With r2SCAN meta-GGA, we obtain for Cu2CdPbS2Se2 [C2] a lattice constant a of 12.76 Å, a lattice constant b of 5.760 Å, a lattice constant c of 5.779 Å, a density of 5.860 g/cm³, a mean distance to the nearest neighbour of 2.397 Å and a β of the conventional cell of 116.8 °. With r2SCAN meta-GGA, we obtain for ScHfAg [P21/m] a lattice constant a of 3.223 Å, a lattice constant b of 4.912 Å, a lattice constant c of 7.996 Å, a density of 8.873 g/cm³, a mean distance to the nearest neighbour of 2.982 Å and a mean distance from Sc to its 12 nearest neighbours of 3.093 Å. Calculations on Ni2TaSi2 [I4/mmm] with r2SCAN meta-GGA yield a lattice constant a of 3.575 Å, a lattice constant c of 9.895 Å, a density of 9.307 g/cm³ and a mean distance to the nearest neighbour of 2.338 Å. With r2SCAN meta-GGA, we obtain for Ni4AuPdRh2Ge4 [I4mm] (-0.8% biaxial strain in the (001) plane) a lattice constant a of 5.051 Å, a lattice constant c of 12.53 Å, a density of 10.75 g/cm³, a mean distance to the nearest neighbour of 2.387 Å, a shortest distance from Ge to its first shell of neighbours of 2.339 Å and a longest distance from Ge to its first shell of neighbours of 2.638 Å. With r2SCAN meta-GGA, we obtain for PtTe2 [P-3m1] a lattice constant a of 4.046 Å, a lattice constant c of 5.517 Å, a density of 9.559 g/cm³, a mean distance to the nearest neighbour of 2.706 Å, a shortest distance from Pt to its first shell of neighbours of 2.706 Å and a longest distance from Pt to its first shell of neighbours of 2.706 Å. In experiments on PtTe2 (P-3m1), a = 4.025, c = 5.224 Å (trigonal 1T (CdI2 type), single crystal, X-ray diffraction) and the density is 10.16 g/cm³ (moncheite). Calculations on V2CGe [P63/mmc] with r2SCAN meta-GGA yield a lattice constant a of 3.001 Å, a lattice constant c of 12.03 Å, a density of 6.599 g/cm³, a mean distance to the nearest neighbour of 2.177 Å and a shortest distance from V to another atom of 2.035 Å. Measurements on V2CGe (P63/mmc) find a = 3.003, c = 12.256 Å (powder XRD) and a density of 6.5 g/cm³. With r2SCAN meta-GGA, we obtain for CdB2O4 [Cccm] (+1.6% uniaxial strain along [100]) a lattice constant a of 4.099 Å, a lattice constant b of 8.039 Å, a lattice constant c of 8.054 Å, a density of 4.956 g/cm³, a mean distance to the nearest neighbour of 1.613 Å and a shortest distance from B to its first shell of neighbours of 1.471 Å. With r2SCAN meta-GGA, we obtain for TiNb2Mo5 [I4/mmm] a lattice constant a of 6.366 Å, a lattice constant c of 6.366 Å, a density of 9.184 g/cm³ and a mean distance to the nearest neighbour of 2.757 Å.